First-principles data

VSbO2F2 in C2/c, No. 15 was studied in PBE+U, where its volume equals 14.0 Å³ per atom.
Within DFT-PBEsol, Co4InTl in P-6m2, No. 187 is found to have a magnetic moment of 0.72 μB per atom.
Cu2In5 in I4/mmm, No. 139 was studied in PET-OMat-S (machine-learned potential), where its formation energy equals 0.07 eV per atom.
Experiment gives unstrained SiC (4H, P63mc) an electron mass of 0.36 m_e (300 K). 4H-SiC in P63mc (-3.6% biaxial strain in the (0001) plane, other dimensions held) was studied in DFT-PBEsol, where its electron effective mass equals 0.34 electron masses.
BaAl2TiO6 in P4/mmm, No. 123 was studied in SevenNet-l3i5 (machine-learned potential), where its volume equals 10.5 Å³ per atom.
Within PBE+U, Mn7CuPt2O12 in C2 is found to have a volume of 12.7 Å³ per atom.
Within DFT-r2SCAN, ordered Cd0.8Zn0.2Se in I-4m2, No. 119 (uniaxial [001] strain of -0.8%) is found to have an electron effective mass of 0.10 electron masses.
Experimentally, unstrained Al2O3 (R-3c) has a volume of 8.53 Å³/atom (diffraction). Al2O3 in R-3, No. 148 ((0001)-plane biaxial strain: -3%) was studied in DFT-PBE, where its volume equals 8.8 Å³ per atom.
Within DFT-PBE, Hf2V2Si3Ge in Pm (+1.6% biaxial strain in the (001) plane) is found to have a volume of 16.0 Å³ per atom.
SiO2 in P1, No. 1 was studied in DFT-PBE, where its energy relative to the C2 structure equals 0.010 meV/atom.
Within DFT-PBE, tetragonal PbTiO3 in P4mm, No. 99 (uniaxial [001] strain of +1.6%) is found to have a mean transverse strain of -0.287 %.
Within PBE+D3(BJ), SnMoSSe3 in P3m1, No. 156 (remark: doubtful) is found to have a lattice constant c of 12.49 Å.